DFT results

HfTiIr2 in Imma by vdW-DF -> atomic volume 16.9 Å^3/atom
2H-tungsten(IV) selenide in P6₃/mmc, +4.5% shear strain between [11-20] and [0001] by HSE06+D3 (remark: without LO-TO splitting) -> highest phonon wavenumber at q = 0 (without LO–TO splitting) 323 cm⁻¹ [measured: unstrained WSe2 (P63/mmc): highest zone-centre phonon = 310 cm⁻¹ (resonant Raman scattering)]
In5NP2As2 in R3m, at 2 GPa by PBEsol (remark: without LO-TO splitting) -> highest phonon wavenumber at q = 0 (without LO–TO splitting) 506 cm⁻¹
trigonal TiP₂O₆F₂ in P3̄ by SevenNet-l3i5+D3(BJ) (machine-learned potential) -> bulk elastic modulus 23 GPa